Formula; Space group; System; Theory; Remark; Result; lab value
hexagonal PbCdSe2; P-6m2; -; MACE-MPA-0 (machine-learned potential); doubtful: it includes the strain energy of another functional's geometry; formation enthalpy -0.4 eV per atom; -
TaSbO5; I4mm; -; DFT (PBEsol); -; formation enthalpy -1.8 eV per atom; -
tetragonal ordered Ta0.5Nb0.5Ru; I4/mmm; 7.5 GPa; DFT (PBE); -; ΔV/V -2.838 %; -
Cu (copper); -; -; r2SCAN meta-GGA; -; "elastic stiffness constant C44 91.56 GPa; Poisson's ratio from the Hill-averaged bulk and shear moduli 0.342; speed of sound (longitudinal, polycrystalline) 5.084 km s⁻¹; v_t (polycrystal) 2.494 km s⁻¹; elastic Debye temperature θ_D 369.6 K"; C44 75.4 GPa (at room temperature, by averaging published measurements, on single crystals), Poisson's ratio 0.34 (polycrystal, 295 K), longitudinal speed of sound 4.7 km/s (polycrystal, 293 K), transverse speed of sound 2.3 km/s (rolled), Debye temperature 345 K (approximate)
tetragonal Fe2CoNi; P4/mmm; (001)-plane biaxial strain: -1%; DFT (PBE); doubtful; "length of lattice vector c 5.610 Å; ε_⊥ (normal to the (001) plane) 1.563 %"; -
SnGeO4; Cmmm; -0.5% biaxial strain in the (001) plane; rigid-ion Morse (force field); -; "E(ε) − E(0) 0.800 meV/atom; average of the two in-plane principal stresses (tension taken as positive) -2.425 GPa"; -
cubic Fe5Co3; Im-3m; -; r2SCAN+rVV10; -; total magnetic moment per atom 2.4 Bohr magnetons per atom; -
orthorhombic Mg3SSe2; Imm2; -; DFT (PBEsol); -; static relative permittivity 7; -